DFT-PBEsol predicts that D022 TaNi3 (I4/mmm) (-2.4% biaxial strain in the (100) plane) has a lowest optical phonon at the zone centre (negative if imaginary) of 177.4 cm⁻¹.
MS-PBEl predicts that Zr₂MoAu (P4/mmm, No. 123) has a calculated band gap of 0.0 eV.
DFT-PBEsol predicts that Li₂Cu (I4/mmm, No. 139) has a resistivity times mean free path, ρλ (in the basal plane) of 7.400 10⁻¹⁶ Ω m² and a resistivity times mean free path, ρλ (along c) of 10.79 10⁻¹⁶ Ω m².
DFT-r2SCAN predicts that InAl3P2As2 (Pmm2) has a formation energy of -0.6 eV per atom.
DFT-PBEsol predicts that Na2SrMgBi2 (P-4m2) has a shear modulus (Hill average) of 8.38 GPa, a Young's modulus (Hill average) of 22.07 GPa, an elastic constant C11 of 36.01 GPa, an elastic constant C12 of 9.90 GPa, an elastic constant C13 of 12.30 GPa and an elastic constant C33 of 40.00 GPa.
DFT-HSE06 predicts that Mn₂Fe₄Al₃In₃ (I4/mmm, No. 139) has a volume of 16 Å³ per atom.
DFT-PBEsol gives ScCoFeGe2 (I-4m2) (-0.75% biaxial strain in the (001) plane) a density of states within about 0.2 eV of the Fermi level of 0.666 states/eV per atom, an energy relative to the unstrained cell of 1.332 meV/atom and a mean in-plane stress, positive in tension of -1.728 GPa.
HSEsol predicts that C15b Laves phase MgCu₄Sn has a density of states within about 0.2 eV of the Fermi level of 0.115 states/eV per atom.
DFT-PBEsol gives Cd₂HgZnSe₃S (Pmm2, No. 25) (under biaxial strain of -2.4% in the (001) plane) a volume of 25 Å³ per atom.
DFT-HSE06 predicts that Cd₃Zn₃S₂Te₄ (Cm, No. 8) has a lattice constant a of 22.56 Å, a lattice constant b of 4.314 Å, a lattice constant c of 7.089 Å, a density of 5.333 g/cm³, a mean distance to the nearest neighbour of 2.550 Å and a β of the conventional cell of 90.08 °.
DFT-PBEsol gives Pt₅InP (P4/mmm, No. 123) (remark: without LO-TO splitting) a highest zone-center phonon of 349 cm⁻¹.
rVV10 gives PbO (I4/m, No. 87) ([100]–[001] shear strain: +3.6%) a lowest optical phonon at the zone centre (negative if imaginary) of 26.52 cm⁻¹.
vdW-DF3-opt2 gives Sr2GeO4 (P21/c) a calculated band gap of 3.7 eV.
DFT-r2SCAN gives Sr2ZrSnO6 (Pm) an electron effective mass of 0.52 electron masses.
r²SCAN-L gives NiAs-type AlAs (P63/mmc) a volume of 18 Å³ per atom. In the lab, AlAs (F-43m) shows a volume of 22.67 Å³/atom (diffraction).
DFT-PBEsol predicts that AuCu₂SbS₄ (I4̄2m, No. 121) (uniaxial [001] strain of -2%) has a volume of 20 Å³ per atom.
DFT-PBEsol predicts that Zn₂AlGaP₂O₂ (Pc, No. 7) has an electron effective mass of 0.18 electron masses.
r²SCAN-L gives NbRu₂Al (Fm3̄m, No. 225) a volume of 15 Å³ per atom. As measured, it has a volume of 14.43 Å³/atom (diffraction).
GW (G0W0@PBE) predicts that CsLiTe (P4/nmm, No. 129) has a calculated smallest direct gap of 3.536 eV.
DFT-PBEsol predicts that CoNi4 (Immm) has a bulk modulus of 234 GPa.
rigid-ion Morse (force field) gives Mg₂SiO₄ (Cmc2₁, No. 36) a volume of 9 Å³ per atom. When Mg2SiO4 (Pnma) is measured, the volume is 10.34 Å³/atom (296 K, diffraction).
DFT (LDA) predicts that BaBePH (P3m1) (remark: doubtful: it includes the strain energy of another functional's geometry) has a formation energy of -0.8 eV per atom.
DFT-r2SCAN gives Hf₃IrAl₃Si₂ (P6̄2m, No. 189) a resistivity from phonons at 300 K (in the basal plane) of 109.6 μΩ cm, a resistivity from phonons at 300 K (along c) of 211.2 μΩ cm, an electron-phonon coupling constant λ of 1.177 and an electrons' mean free path at 300 K of 2.328 nm.
HSE12s predicts that 1T-PdSe2 (P-3m1) has a density of states within about 0.2 eV of the Fermi level of 0.291 states/eV per atom.
DFT-r2SCAN predicts that ZrRhAuZn (I-4m2) (remark: doubtful: two programs disagree under PBEsol) has a Drude plasma energy (mean over directions) of 1.949 eV, a Drude plasma energy (along c) of 1.865 eV and a resistivity times mean free path, ρλ (along c) of 53.50 10⁻¹⁶ Ω m².
AM05 predicts that CaZrPd₂ (P4/mmm, No. 123) (remark: doubtful) has a mean Fermi velocity of 4.375 10⁵ m/s.
PBEsol on HSE06 bands + SOC predicts that ScInAl₂N₄ (P2/m, No. 10) has an electron mobility at 300 K (mean over directions) of 135.1 cm²/(V s), an electron mobility at 300 K (in the strained plane, on average) of 133.4 cm²/(V s), an electron mobility at 300 K (normal to the strained plane) of 138.4 cm²/(V s), a hole mobility at 300 K (mean over directions) of 86.66 cm²/(V s), a hole mobility at 300 K (in the strained plane, on average) of 49.47 cm²/(V s) and a hole mobility at 300 K (normal to the strained plane) of 161.0 cm²/(V s).
DFT-r2SCAN gives Cd2Sn2As2BiSb (C2) a mean distance from Sb to its 4 nearest neighbours of 2.812 Å and a mean distance from Bi to its 4 nearest neighbours of 2.888 Å.
DFT-r2SCAN gives Sc2CuAgSn2S6 (Cm) a volume of 22 Å³ per atom.
DFT (LDA) gives GaAlBiSb (Cc, No. 9) (remark: doubtful: it includes the strain energy of another functional's geometry) an energy of mixing from GaAlBi2 and GaAlSb2 in the I-42d structure of 3.031 meV/atom.
HISS+SOC gives BaZnOS (P3m1, No. 156) a calculated smallest direct gap of 4.113 eV.
r²SCAN+D3(BJ)-ATM predicts that BeMgZn₂Te₄ (P4̄2m, No. 111) has an electron effective mass of 0.19 electron masses.